crystal & symmetry & method & ΔHf [eV/atom] & experimental value \\
\hline
YBCO-124 (Ba2YCu4O8) & - & SCAN & -1.93 & - \\
FeNbSb half-Heusler & - & rVV10 & -0.26 & - \\
Ti5Si3 & #193 & r²SCAN & -0.80 & formation enthalpy = -592 kJ/mol (high-temperature direct synthesis calorimetry) \\
defect chalcopyrite In2CdTe4 & #82 & r2SCANh & -0.55 & - \\
CdCl2-type NiI2 & - & HSE06+D3 & -0.60 & formation enthalpy = -22.4 kcal/mol (298 K) \\
Re2P & #62 & RPBE & -0.26 & - \\
defect chalcopyrite Ga2CdS4 & - & rev-vdW-DF2 & -0.72 & - \\
DyNiSb & F-43m & optB88-vdW & -0.93 & - \\